First-principles data

Task: estimate the DD-RSH-CAM with spin-orbit coupling result for tetragonal lithium gallium selenide (LiGaSe2) (space group I-42d).
Answer: theoretical Eg 3.84 eV
Experiment gives it a band gap of 3.4 eV (powder, optical band gap).

Q: What does r2SCAN give for a neutral Al vacancy (V_{Al}) in Hf3AlC2 MAX phase (space group P63/mmc) (Al-rich)?
A: The defect formation enthalpy ΔHf is 2.86 eV.

Task: estimate the r2SCAN+rVV10 result for orthorhombic iron antimonide (FeSb2) (space group Pnnm).
Answer: magnetization M 0.00 μB per atom

Task: estimate the r2SCAN+rVV10 result for InSbS4 (space group P2/m).
Answer: E_f -0.40 eV per atom